- CuSiAsS (space group Pmn21), (010) surface: r²SCAN ionization potential 4.6 eV
- 2H-VSe2: r2SCAN+D4 bulk modulus 39 GPa [experiment: VSe2 (1T trigonal, P-3m1): bulk modulus = 46.5 GPa (300 K, high-pressure powder x-ray diffraction)]
- monoclinic BeGaSiN3 (space group Cc): HSE formation energy -1.0 eV/atom
- tetragonal AgCdZnAlS4 (space group I-4): HSE computed least direct gap 2.82 eV